First-principles data

At the GGA-PBEsol level, LaMnCoP₂ (space group I-4m2) shows a mass density of 6.770 g/cm³, an avg. NN distance r_NN of 2.376 Å, a lattice constant a of 3.787 Å, a cell length c of 10.77 Å and a mean La-site bond distance (CN = 22) of 3.362 Å. According to r²SCAN, Ta2WO8 (space group Cm) has a mass density of 7.357 g/cm³, an avg. NN distance r_NN of 1.872 Å, a lattice constant a of 20.61 Å, a cell parameter along the b axis of 3.794 Å, a β angle of the conventional unit cell of 90.24 ° and a mean Ta-site bond distance (CN = 5) of 1.949 Å. At the r²SCAN level, HfFe₅ (space group P2/m) shows a mass density of 9.713 g/cm³, an avg. NN distance r_NN of 2.496 Å and an average distance d_avg from Hf to the 8 nearest atoms of 2.631 Å. According to rVV10, ZrWSe₂Te₂ (space group P-6m2) (remark: doubtful) has a mass density of 7.527 g/cm³, a lattice constant a of 3.500 Å, a cell length c of 14.32 Å and a mean Zr-site bond distance (CN = 6) of 2.946 Å. At the GGA-PBEsol level, CaSn₃Se₄ (space group Pm-3m) shows a mass density of 5.661 g/cm³, an avg. NN distance r_NN of 2.967 Å, a lattice constant a of 5.933 Å, an average distance d_avg from Sn to the 6 nearest atoms of 2.967 Å and an average distance d_avg from Ca to the 6 nearest atoms of 2.967 Å. According to r²SCAN, Mg3Ta2NbPt6 (space group Cmmm) has a mass density of 14.85 g/cm³, an avg. NN distance r_NN of 2.779 Å, a lattice constant a of 4.070 Å, a cell parameter along the b axis of 12.22 Å, a cell length c of 7.638 Å and an average distance d_avg from Ta to the 12 nearest atoms of 2.832 Å. According to HSE, CsAu₂RhCl₆ (space group R-3) (P = 6 GPa) has a mass density of 5.885 g/cm³, an avg. NN distance r_NN of 2.408 Å and a mean Au-site bond distance (CN = 6) of 3.035 Å. According to r²SCAN, La₄Te₃SeS₃ (space group C2) has a mass density of 5.056 g/cm³, an avg. NN distance r_NN of 2.885 Å, a lattice constant a of 7.126 Å, a cell parameter along the b axis of 14.67 Å, a cell length c of 7.142 Å and a β angle of the conventional unit cell of 101.5 °. According to r²SCAN, Al₃P₂As (space group P-4m2) has a mass density of 2.830 g/cm³, an avg. NN distance r_NN of 2.392 Å, a lattice constant a of 3.921 Å, a cell length c of 16.63 Å and a mean Al-site bond distance (CN = 4) of 2.401 Å. According to r²SCAN, Ba2Y2Ag2SeS5 (space group Cm) has a mass density of 4.972 g/cm³, an avg. NN distance r_NN of 2.764 Å, a lattice constant a of 17.58 Å, a cell parameter along the b axis of 4.091 Å, a cell length c of 8.656 Å and a β angle of the conventional unit cell of 103.2 °. At the GGA-PBEsol level, AuPd2Sn (space group P3m1) shows a mass density of 12.60 g/cm³, an avg. NN distance r_NN of 2.725 Å, a lattice constant a of 3.065 Å, a cell length c of 8.564 Å and a mean Pd-site bond distance (CN = 12) of 2.905 Å. According to GGA-PBEsol, CaSnF₆ (space group C2/m) has a mass density of 3.030 g/cm³, an avg. NN distance r_NN of 2.009 Å, a lattice constant a of 10.32 Å, a cell parameter along the b axis of 5.958 Å, a cell length c of 5.957 Å and a β angle of the conventional unit cell of 125.3 °. At the r²SCAN level, In₂Al₃As₄Bi (space group R3m) shows a mass density of 5.077 g/cm³, an avg. NN distance r_NN of 2.516 Å, a lattice constant a of 4.232 Å, a cell length c of 51.83 Å and a mean Bi-site bond distance (CN = 4) of 2.715 Å. At the HSE level, H₄SnNI₃ (space group R3) shows a mass density of 3.348 g/cm³, an avg. NN distance r_NN of 1.785 Å, a lattice constant a of 8.337 Å, a cell length c of 12.79 Å and a mean first-shell distance at the I site of 2.663 Å. Experiment gives LaScSi (I4/mmm) c = 16.051 Å (300 K, neutron powder diffraction). According to r²SCAN, LaScSi (space group I4/mmm) has a mass density of 4.596 g/cm³, an avg. NN distance r_NN of 3.002 Å, a lattice constant a of 4.356 Å, a cell length c of 16.14 Å and a mean Si-site bond distance (CN = 9) of 3.086 Å. At the r²SCAN level, Mg₂YNbO₆ (space group R3) shows a mass density of 4.674 g/cm³, an avg. NN distance r_NN of 2.006 Å, a lattice constant a of 5.309 Å, a cell length c of 14.26 Å and a mean Y-site bond distance (CN = 6) of 2.279 Å.